| Compound | Symmetry | System | measured | Theory | Remark | Result |
|---|---|---|---|---|---|---|
| Al₂Na₂SSe₃ | C2 | - | - | DFT-HSE06 | - | theoretical widest gap in the density of states around EF 3.917 eV; theoretical occupied-unoccupied gap 3.917 eV |
| Ag₃PSe₄ | Pmn2₁ | - | - | DD-PBE0 | - | theoretical widest gap in the density of states around EF 1.230 eV; theoretical occupied-unoccupied gap 1.230 eV |
| SnSb₄Te₇ | P3̄m1 | lead at the antimony position (PbSb) (site 1 of 2), 1-in-12 replacement | - | DFT-HSE06 | - | theoretical widest gap in the density of states around EF 0.247 eV; theoretical occupied-unoccupied gap 0.000 eV |
| ZrAg₃KSe₄ | P4̄3m | cadmium at the silver position (CdAg), Cd doping level: 8.33% | - | r2SCAN+D3(BJ) | doubtful: the moment doesn't fit the electron count, so bands are partly filled on this k-mesh | theoretical widest gap in the density of states around EF 1.255 eV; theoretical occupied-unoccupied gap 0.000 eV |
| Hg₂Cd₂STe₃ | Pmm2 | - | - | DFT-HSE06 | - | theoretical widest gap in the density of states around EF 0.606 eV; theoretical occupied-unoccupied gap 0.606 eV |
| YNaSSe | R3m | - | - | DFT-HSE06 | - | theoretical widest gap in the density of states around EF 2.873 eV; theoretical occupied-unoccupied gap 2.873 eV |
| Mg3CdZn3O7 | R3m | neutral Mg-on-Zn antisite (site 1 of 3), 42-atom cell | - | DSH | - | theoretical widest gap in the density of states around EF 3.442 eV; theoretical occupied-unoccupied gap 3.442 eV |
| Tl3ClBr2 | C2/m | I substituting for Cl, 1 in 5 | - | r2SCAN-L | - | theoretical widest gap in the density of states around EF 2.447 eV; theoretical occupied-unoccupied gap 2.447 eV |
| barium uranate (BaUO₄) | Pbcm | strontium at the barium position (SrBa), 1-in-4 replacement | - | DFT-HSE06 | - | theoretical widest gap in the density of states around EF 4.103 eV; theoretical occupied-unoccupied gap 4.103 eV |
| wadsleyite (magnesium orthosilicate) | - | indium at the silicon position (InSi), 1-in-4 replacement | undoped Mg2SiO4 (forsterite, Pnma): band gap = 8.7 eV (300 K, normal-incidence specular reflectance) | DFT-HSE06 | - | theoretical widest gap in the density of states around EF 3.611 eV; theoretical occupied-unoccupied gap 1.641 eV; total spin moment ms of the cell 1 μB; largest single-site spin moment (m_max) 0.756 μB |
| VMgO₂ | C2/m | neutral vanadium vacancy (Vac_V), 32 atoms per supercell | - | DFT-HSE06 | - | theoretical widest gap in the density of states around EF 0.963 eV; theoretical occupied-unoccupied gap 0.000 eV; total spin moment ms of the cell 3 μB; largest single-site spin moment (m_max) 2.564 μB |
| MoReS4 | Pm | Br substituting for S (site 6 of 8), 1 in 16 | - | HSE06+D3(BJ) | - | theoretical widest gap in the density of states around EF 0.297 eV; theoretical occupied-unoccupied gap 0.000 eV |
| Al4PAs3 | P3m1 | - | - | r2SCAN0 | - | theoretical widest gap in the density of states around EF 3.268 eV; theoretical occupied-unoccupied gap 3.268 eV |
| ZrTi2Sn2S10 | P3m1 | neutral S vacancy (site 7 of 10), 45-atom cell | - | DD-RSH-CAM+SOC | - | theoretical widest gap in the density of states around EF 1.000 eV; theoretical occupied-unoccupied gap 1.000 eV |
| potassium sulfite (K₂SO₃) | P3̄m1 | chlorine at the oxygen position (ClO), 1-in-18 replacement | - | PBEsol+D3(BJ) | - | theoretical widest gap in the density of states around EF 2.410 eV; theoretical occupied-unoccupied gap 0.917 eV |
| Zn₃Cd₂Te₅ | Cm | copper at the cadmium position (CuCd) (site 2 of 2), 1-in-6 replacement | Cd0.4Zn0.6Te (alloy, zinc blende, F-43m): optical gap = 1.7 eV (film, direct; thermally evaporated, annealed at 400 C in Ar, UV-VIS-NIR spectroscopy) | DFT-r2SCAN | - | theoretical widest gap in the density of states around EF 1.358 eV; theoretical occupied-unoccupied gap 0.000 eV |
| RuSr₂NaO₆ | P2₁/c | neutral sodium on the strontium site (NaSr), 40 atoms per supercell | - | DFT-r2SCAN | - | theoretical widest gap in the density of states around EF 0.464 eV; theoretical occupied-unoccupied gap 0.000 eV |
| AlGa₇Te₃Se₅ | P3m1 | chlorine at the selenium position (ClSe) (site 4 of 5), Cl doping level: 6.67% | - | BEEF-vdW | - | theoretical widest gap in the density of states around EF 0.534 eV; theoretical occupied-unoccupied gap 0.000 eV |
| TiTlCs₂Cl₆ | R3̄ | neutral thallium self-interstitial (Tlᵢ), 30 atoms per supercell | - | r2SCAN50 | doubtful | theoretical widest gap in the density of states around EF 3.726 eV |
| BaSiP₂O₈ | C2/m | tin at the phosphorus position (SnP), 1-in-8 replacement | - | DFT-HSE06 | - | theoretical widest gap in the density of states around EF 3.991 eV; theoretical occupied-unoccupied gap 1.778 eV; total spin moment ms of the cell 1 μB; largest single-site spin moment (m_max) 0.713 μB |
| wurtzite BeO | P63mc | Ag substituting for Be, 1 in 18 | undoped BeO (wurtzite, P63mc): band gap = 10.6 eV | DFT-HSE06 | - | theoretical widest gap in the density of states around EF 5.752 eV; theoretical occupied-unoccupied gap 0.000 eV; total spin moment ms of the cell 1 μB; largest single-site spin moment (m_max) 0.365 μB |
| CoY₇I₁₂ | R3̄ | neutral yttrium vacancy (VY) (6-fold site), 40 atoms per supercell | - | DFT-HSE06 | - | theoretical widest gap in the density of states around EF 0.730 eV; total spin moment ms of the cell 3 μB; largest single-site spin moment (m_max) 1.286 μB |
| Ti₂Si₅C₇ | R3m | nitrogen at the carbon position (NC) (site 6 of 7), N doping level: 3.57% | - | DFT-HSE06 | - | theoretical widest gap in the density of states around EF 1.292 eV; theoretical occupied-unoccupied gap 0.000 eV; largest single-site spin moment (m_max) 0.159 μB |
| LiH₃N₃C₃O₃Cl | R3m | neutral oxygen vacancy (VO), 28 atoms per supercell | - | DFT-HSE06 | - | theoretical widest gap in the density of states around EF 4.916 eV; theoretical occupied-unoccupied gap 4.916 eV |
| CaOBr | C2/m | - | - | HSE06+D3(BJ) | - | theoretical widest gap in the density of states around EF 4.599 eV; theoretical occupied-unoccupied gap 4.599 eV |
| Al₂Fe₃Si₃ | P1̄ | tin at the silicon position (SnSi) (11-fold site), Sn doping level: 16.7% | undoped Al2Fe3Si3 (P-1): band gap = 0.18 eV (polycrystal, Arrhenius plot of resistivity) | DD-r2SCANH | - | theoretical widest gap in the density of states around EF 0.512 eV; theoretical occupied-unoccupied gap 0.512 eV |
| InGaPAs | P2221 | Se substituting for As, 1 in 8 | - | DFT-HSE06 | - | theoretical widest gap in the density of states around EF 1.011 eV; theoretical occupied-unoccupied gap 0.000 eV |
| MoKCs₂F₆ | Fm3̄m | neutral cesium self-interstitial (Csᵢ), 30 atoms per supercell | - | DFT-HSE06 | - | theoretical widest gap in the density of states around EF 2.272 eV; theoretical occupied-unoccupied gap 0.544 eV; total spin moment ms of the cell 8 μB; largest single-site spin moment (m_max) 1.967 μB |
| tetradymite-type Bi2Te2Se | R-3m | - | band gap = 0.3 eV (kawazulite, rhombohedral tetradymite-type, single crystal, 295 K, infrared reflectance with Kramers-Kronig analysis) | DFT-HSE06 | - | theoretical widest gap in the density of states around EF 0.777 eV; theoretical occupied-unoccupied gap 0.777 eV |
| Sr2ZnGe2OS6 | P-421m | Bi substituting for S (next to 1 Ge), 1 in 12 | undoped Sr2ZnGe2OS6 (P-421m): band gap = 3.3 eV (powder, 295 K, diffuse reflectance) | DD-r2SCANH | doubtful: a hybrid seldom loses a moment, so this one has probably kept a false state from its start | theoretical widest gap in the density of states around EF 0.993 eV; theoretical occupied-unoccupied gap 0.000 eV; total spin moment ms of the cell 0.000 μB; largest single-site spin moment (m_max) 0.000 μB |
| Al₄In₂As₃Sb₃ | P3m1 | tellurium at the antimony position (TeSb) (site 3 of 3), 1-in-12 replacement | - | DFT-HSE06 | - | theoretical widest gap in the density of states around EF 0.975 eV; theoretical occupied-unoccupied gap 0.000 eV |
| TiLa₂MgO₆ | C2/m | neutral magnesium on the lanthanum site (MgLa), 30 atoms per supercell | - | DFT-HSE06 | - | theoretical widest gap in the density of states around EF 2.556 eV; theoretical occupied-unoccupied gap 2.407 eV; total spin moment ms of the cell 1 μB; largest single-site spin moment (m_max) 0.472 μB |